How well do first-principles methods describe NaSn(HPO4)F (Pnma)?

Volume: calculated: r2SCAN+rVV10 12.67 Å³/atom | lab: 13.12 Å³/atom (diffraction)